First-principles data

NaCl-type MgSe by GGA-PBEsol => atomic volume 20.2 Å³ per atom
tetragonal CsAgCl$_2$ by GGA-PBEsol => atomic volume 30.0 Å³ per atom [measured: CsAgCl2 (Cmcm): volume 29.84 Å³/atom (diffraction)]
Cd2 Mn3 Sc2 Zn2 [#42] by HSE06 hybrid DFT => atomic volume 15.9 Å³ per atom
Ba3 Ge3 Pb1 Sn2 Sr3 [#5] by GGA-PBEsol => atomic volume 33.3 Å³ per atom
Au1 P1 Sr1 [#198] by SevenNet-0 (machine-learned potential) => atomic volume 24.8 Å³ per atom
Be2 Cd1 S3 [#9] by GGA-PBEsol => atomic volume 17.1 Å³ per atom
MgZnPb4Sn2Se4S4 [Pm] by PET-OMat-S (machine-learned potential) => atomic volume 27.0 Å³ per atom
Nb1 Te1 Ti1 [#129] by r²SCAN+D3(BJ) => atomic volume 21.0 Å³ per atom
BaAuNiF6 [C2] by r2SCAN meta-GGA => atomic volume 16.9 Å³ per atom
As1 Sb1 Sc2 [#123] by r2SCAN meta-GGA => atomic volume 23.0 Å³ per atom
Al1 Fe9 Ga2 [#164] by r2SCAN meta-GGA => atomic volume 12.1 Å³ per atom
As1 P3 [#8] by r²SCAN+D3(BJ) => atomic volume 22.2 Å³ per atom
Y3UBi4 [Pm-3m] by DFT-LDA => atomic volume 29.5 Å³ per atom
Hf1 N5 Ti2 V2 [#139] by GGA-PBEsol => atomic volume 9.5 Å³ per atom
Ca1 La1 P2 Pd2 [#12] by r2SCAN meta-GGA => atomic volume 20.5 Å³ per atom
Bi1 Nb1 Ti5 Zr1 [#38] by r²SCAN+SOC => atomic volume 18.8 Å³ per atom
Sc4 Se1 Te4 [#12] by MACE-MPA-0 (machine-learned potential) => atomic volume 26.5 Å³ per atom
Al4 Cu2 W3 [#12] by SG4 => atomic volume 14.2 Å³ per atom
anatase (TiO$_2$) by r²SCAN+D3(BJ)-ATM => atomic volume 11.3 Å³ per atom [measured: volume 11.17 Å³/atom (diffraction)]
Rh2 Ta1 [#63] by r2SCAN meta-GGA => atomic volume 15.0 Å³ per atom
Bi2 S1 Sr4 [#139] by GGA-PBEsol => atomic volume 36.7 Å³ per atom
fluorite-type PtIn$_2$ by N12 => atomic volume 21.7 Å³ per atom [measured: volume 21.48 Å³/atom (diffraction)]
Hf2MnO3 [P-62c] by SOGGA11 => atomic volume 12.0 Å³ per atom
MoGeSi [Fmm2] by GGA-PBEsol => atomic volume 14.0 Å³ per atom